{"formula": "LiBeBO3", "sg": "P-1, triclinic", "xc": "PBE0", "E_form [eV per atom]": -2.61}
{"formula": "ZnMoN2", "sg": "P63mc", "xc": "r2SCANh, of the electrons alone, at long wavelengths", "optical birefringence": 0.630, "refr. index": 3.491}
{"formula": "Y4NiS3", "sg": "R-3m, rhombohedral", "case": "spin-orbit: if heavy", "xc": "r2SCAN with the coupling to phonons", "Sommerfeld constant from r2SCAN with any spin-orbit coupling correction included [mJ/(mol K²)]": 21.94}
{"formula": "ZnInAsSe", "sg": "R3m", "xc": "G0W0 with spin-orbit coupling", "calculated E_g [eV]": 1.04}
{"formula": "Zr7O11N2", "sg": "P1, triclinic", "xc": "HSE06", "calculated E_g [eV]": 4.60}
{"formula": "wurtzite MgTe", "sg": "P63mc, hexagonal", "xc": "G₀W₀@r2SCAN", "G₀W₀ valence-band complexity factor": 1.0, "G₀W₀ quasiparticle hole mass in the direction of smallest mass [mₑ]": 0.65, "hole mass m_h at the G_0W_0 level (max. over directions) [mₑ]": 1.23, "assured hole complexity factor (G0W0)": 1.0, "assured DOS mass m_d* for holes from G₀W₀ [mₑ]": 0.95}
{"formula": "Mg2SnSiP4", "sg": "I-4, tetragonal", "xc": "PBEsol, with HSE06's band energies", "weighted electron mobility μ(m*_DOS/m_e)^(3/2) [cm²/(V s)]": 100, "μ_e along c [cm²/(V s)]": 200}
{"formula": "YNi3Si2", "sg": "C2/m", "xc": "r2SCAN", "density ρ [g/cc]": 6.39, "E_hull (compound itself excluded from the hull) [meV atom⁻¹]": -6, "cohesive energy (E_coh) [eV per atom]": 5.34, "DOS at E_F [per eV per atom]": 0.47}
{"formula": "Fe5Al4", "sg": "I4/mmm, tetragonal", "xc": "r2SCAN", "V/N [Å³/atom]": 12.9}
{"formula": "Li3RuO4", "sg": "P2/c, monoclinic", "case": "(010)-oriented surface", "xc": "r2SCAN", "γ_surf [J m-2]": 0.85}
{"formula": "hexagonal BaAl2O4", "sg": "P63", "experiment": "optical gap 6.5 eV (roughly, at 10 K, by ultraviolet excitation spectroscopy, on a powder)", "xc": "r2SCANh", "calculated lowest direct bandgap [eV]": 5.65, "calculated energy gap including spin-orbit interaction [eV]": 5.60, "density ρ [g/cc]": 4.10, "E_hull (compound itself excluded from the hull) [meV atom⁻¹]": -24}
{"formula": "Ga8SbAs7", "sg": "F-43m, cubic", "xc": "a fit to the RPA's screening (on r2SCAN's bands)", "screening parameter [Å⁻¹]": 1.20}
{"formula": "SrMgFe(PO4)2", "sg": "P-1, triclinic", "xc": "r2SCAN+U", "remark": "without scattering by spins", "κ_ph,a (300 K, r2SCAN+U BTE) [W/m·K]": 1.46, "b-axis lattice thermal conductivity κ_l at T = 300 K from Boltzmann transport theory at the r²SCAN+U level [W/m·K]": 1.37, "lattice thermal conductivity along the c axis at 300 K (BTE, r2SCAN+U) [W/m·K]": 1.14, "maximum directional κ_L at 300 K from the r2SCAN+U phonon Boltzmann transport equation [W/m·K]": 1.57, "directionally averaged isotopically pure lattice thermal conductivity κ_lat at 300 K from the Boltzmann transport equation with r²SCAN+U [W/m·K]": 1.33}
{"formula": "SrPrAl3O7", "sg": "Cmm2, orthorhombic", "case": "(111)-oriented surface", "xc": "r2SCAN", "remark": "may be polar", "γ_surf [J m-2]": 1.44}
{"formula": "MnIrCl6", "sg": "C2, monoclinic", "case": "(001)-oriented surface", "xc": "r2SCAN", "γ_surf [J m-2]": 0.03}
{"formula": "natisite-type Na2TiGeO5", "xc": "HSE06", "calculated E_g [eV]": 5.33}
{"formula": "CdIn4P4S", "sg": "R3m, rhombohedral", "xc": "r2SCAN+rVV10", "density ρ [g/cc]": 4.75, "E_hull (compound itself excluded from the hull) [meV atom⁻¹]": 8, "cohesive energy (E_coh) [eV per atom]": 3.35}
{"formula": "MgZnS2", "sg": "P-4m2, tetragonal", "xc": "B3LYP", "calculated E_g [eV]": 3.95}
{"formula": "YCuSi2", "sg": "Cmcm, orthorhombic", "xc": "r2SCAN", "E_form [eV per atom]": -0.63}
{"formula": "NbTe2", "sg": "P63mc, hexagonal", "xc": "r2SCAN, with independent particles", "Im(ñ) of the film at 365 nm": 2.06, "n (film, λ = 365 nm)": 3.96}
{"formula": "Sr2Zn3(PO4)2(TeO3)2", "sg": "P21/c, monoclinic", "xc": "r2SCANh", "high-frequency dielectric constant": 3.20, "min. optical phonon freq. (Γ point) [cm^-1]": -66, "maximum zone-center phonon frequency with LO-TO splitting [cm^-1]": 1146}
{"formula": "Y2HgO4", "sg": "C2/m, monoclinic", "case": "(111)-oriented surface", "xc": "r2SCAN", "γ_surf [J m-2]": 0.79}
{"formula": "LiSrAs", "sg": "Pnma, orthorhombic", "case": "(101)-oriented surface", "xc": "r2SCAN+rVV10", "γ_surf [J m-2]": 0.86}
{"formula": "CaRhCu", "sg": "Pnma, orthorhombic", "case": "start: r²SCAN", "xc": "G₀W₀@r2SCAN", "G0W0 quasiparticle lifetime of electrons 2 eV above the Fermi level [fs]": 5.3, "inelastic mean free path of electrons at 2 eV from one-shot GW [nm]": 2.2, "quasihole lifetime at 2 eV from one-shot GW [fs]": 1.7, "inelastic scattering length of holes at 2 eV in the G0W0 approximation [nm]": 0.2, "inelastic mean free path of electrons at 5 eV from one-shot GW [nm]": 0.59}
{"formula": "TaSbO4", "sg": "I41/amd, tetragonal", "experiment": "TaSbO4 (stibiotantalite, Pna21): density 7.583 g/cm³ (synthetic, calculated from X-ray cell)", "xc": "r2SCAN+rVV10", "density ρ [g/cc]": 6.83, "E_hull (compound itself excluded from the hull) [meV atom⁻¹]": 351, "cohesive energy (E_coh) [eV per atom]": 5.87}
{"formula": "Ti3Zn2Ga", "sg": "Cmmm, orthorhombic", "case": "(100)-oriented surface", "xc": "PBEsol", "vacuum work function [eV]": 4.11}
{"formula": "Au3InBi2", "sg": "Cmcm, orthorhombic", "case": "(010)-oriented surface", "xc": "r2SCAN+rVV10", "γ_surf [J m-2]": 0.76}
{"formula": "Ta6Nb3Te2S3", "sg": "P21/m, monoclinic", "xc": "r2SCAN+rVV10, from the optical spectrum", "plasma frequency ω_p of the free electrons [eV]": 1.91}
{"formula": "Mg3WO6", "sg": "R-3, rhombohedral", "xc": "HSE06", "magnetic moment [μB per atom]": 0.00}
{"formula": "alpha-GeSe", "sg": "Pnma", "xc": "phonons at Γ and the response to a field (r2SCAN+rVV10)", "total (electronic + ionic) dielectric constant passed to AMSET": 19.1, "effective polar-mode energy E_po [meV]": 26}
{"formula": "ZnSiAsP", "sg": "Cc, monoclinic", "xc": "r2SCAN+rVV10", "K_0 [GPa]": 88}
{"formula": "BaS3", "sg": "P-421m, tetragonal", "case": "carriers: holes", "xc": "HSE06", "HSE06 m_h* in the lightest direction without SOC [mₑ]": 1.39, "non-SOC HSE06 hole mass in the direction of largest mass [mₑ]": 1.68, "assured hole density-of-states effective mass (HSE06, without SOC) [mₑ]": 2.38, "valence band complexity factor N_v*K* from HSE06 without spin-orbit coupling": 1.9, "assured valence-band Fermi surface complexity factor N_v*K* from HSE06 without spin–orbit interaction": 1.9, "non-SOC HSE06 minimum direct energy separation between VB and VB−1 near the valence band top [eV]": 0.00}